Computed values

Compound & Symmetry & System & experimental value & Functional & Remark & Result \\
\hline
chalcopyrite ZnGeAs2 & I-42d & - & volume 22.40 Å³/atom (diffraction) & GGA-PBEsol & - & atomic volume 22.4 Å^3/atom \\
CsCl-type CsBr & - & - & electronic permittivity 2.78 (CsCl structure, 290 K), refractive index 1.667 (at 5000 nm) & GGA-PBEsol & - & average high-frequency dielectric constant 3.196; mean long-wavelength refractive index 1.788; birefringence n_∥ − n_⊥ relative to the optic axis 0.000 \\
CsAgO & I4/mmm, no. 139 & I-4m2 symmetry prior to optimization & volume 26.96 Å³/atom (diffraction) & SevenNet-l3i5 (machine-learned potential) & - & atomic volume 28.7 Å^3/atom \\
Ga3AlAs4 & P3m1, no. 156 & - & - & r2SCAN meta-GGA & - & wavenumber of the lowest-lying optical phonon at the Brillouin zone centre (negative if imaginary) 54.14 cm⁻¹ \\
C & - & two-dimensional crystal, biaxial in-plane strain ε = +0.8% & - & GGA-PBEsol & - & E_strained − E_unstrained 4.334 meV/atom; mean normal membrane stress (tension positive) 3.252 N/m \\
RuNi & P4/mmm, no. 123 & under uniaxial strain of +3% in the [100] direction & - & DFT-LDA & - & wavenumber of the lowest-lying optical phonon at the Brillouin zone centre (negative if imaginary) 183.6 cm⁻¹ \\
MoCrSi2 & P21, no. 4 & biaxially strained by +1.6% in the (100) plane & - & GGA-PBEsol & - & atomic volume 13.3 Å^3/atom \\
Tl2TeI6 & Fm-3m & - & - & r2SCAN meta-GGA & - & crystal density 5.600 g/cm3; nearest-neighbor distance averaged over all atoms 3.188 angstrom; lattice constant a 11.55 angstrom; Tl-site bond length averaged over the 12 nearest neighbours 4.082 angstrom \\
Au5HCl4 & I4/mmm & on the lattice of Au5HBr4 & - & r²SCAN+D3(BJ) & - & nearest-neighbor distance averaged over all atoms 2.207 angstrom; Cl-site bond length averaged over the 2 nearest neighbours 2.463 angstrom \\
anatase-type SnO2 & I41/amd & -1.2% biaxial strain in the (001) plane & unstrained SnO2 (P42/mnm): highest zone-centre phonon 781 cm⁻¹ (Raman) & GGA-PBEsol & without LO-TO splitting & highest Γ-point phonon frequency 752 cm⁻¹ \\
4H-Ge & P63/mmc & - & Ge (Fd-3m): volume 22.63 Å³/atom (diffraction) & GFN1-xTB (tight binding) & - & atomic volume 24.4 Å^3/atom \\
SnPt2S6 & P-31m, no. 162 & biaxially strained by +2% in the (0001) plane & - & PBE+D3(BJ) & - & wavenumber of the lowest-lying optical phonon at the Brillouin zone centre (negative if imaginary) 81.45 cm⁻¹ \\
NiW2 & Fm-3m & - & - & SevenNet-0 (machine-learned potential) & - & heat of formation 0.54 eV/atom \\
HfSTe & - & two-dimensional crystal, biaxial in-plane strain ε = -1% & - & GGA-PBE & - & wavenumber of the lowest-lying optical phonon at the Brillouin zone centre (negative if imaginary) 86.02 cm⁻¹ \\
Na2O & Pnma, no. 62 & - & - & r2SCAN meta-GGA & doubtful & hole effective mass (harmonic mean over directions) 1.302 m0 \\
PbGeO2 & Pnma, no. 62 & in the CdGeO2 lattice & - & DFT-LDA & - & calculated VBM–CBM gap 0.93 eV \\